Simulation summary

At the PET-OMat-S+D3(BJ) (machine-learned potential) level, F in I4/m (remark: without LO-TO splitting) shows a top optical phonon of 977 cm⁻¹.
According to r2SCAN, KTl<sub>2</sub>InBr<sub>4</sub> in P2/m (remark: without LO-TO splitting) has a top optical phonon of 118 cm⁻¹.
At the HSE12s level, TiIr<sub>3</sub> in Pm-3m (with the lattice vectors of TiNi<sub>3</sub>) (remark: without LO-TO splitting) shows a top optical phonon of 366 cm⁻¹.
According to r2SCAN, CaAl<sub>2</sub>As<sub>2</sub> in R-3m (remark: without LO-TO splitting) has a top optical phonon of 430 cm⁻¹.
At the r2SCAN level, ordered Ba<sub>0.5</sub>Sr<sub>1.5</sub>MgAs<sub>2</sub> in Cm (uniaxial strain ∥ [001]: +1.5%, transverse dimensions constant) (remark: without LO-TO splitting) shows a top optical phonon of 273 cm⁻¹.
According to r2SCAN, ordered AlAs<sub>0.5</sub>Sb<sub>0.5</sub> in R3m (remark: without LO-TO splitting) has a top optical phonon of 369 cm⁻¹.
According to HSE06+D3(BJ), MgSnO<sub>3</sub> in P2<sub>1</sub>/m ((001) in-plane biaxial strain of -3%) (remark: without LO-TO splitting) has a top optical phonon of 818 cm⁻¹.
At the HSE06 level, RuAsSe in P2<sub>1</sub>/c (with the lattice vectors of FeAsSe) (remark: without LO-TO splitting) shows a top optical phonon of 388 cm⁻¹.
At the r2SCAN level, TaRuRh<sub>2</sub> in P4/mmm (remark: without LO-TO splitting) shows a top optical phonon of 220 cm⁻¹.
At the HSE06 level, Cu2HgBrCl2I in P1 (+1.6% biaxial strain in the (001) plane) (remark: without LO-TO splitting) shows a top optical phonon of 215 cm⁻¹.
At the PET-OMAD-S (machine-learned potential) level, cinnabar-type HgSe (remark: without LO-TO splitting) shows a top optical phonon of 214 cm⁻¹. In experiments on HgSe (F-43m), the highest zone-centre phonon is 133 cm⁻¹ (90 K, Raman scattering).
According to EAM (force field), Pt2AgAu in P2/m (remark: without LO-TO splitting) has a top optical phonon of 193 cm⁻¹.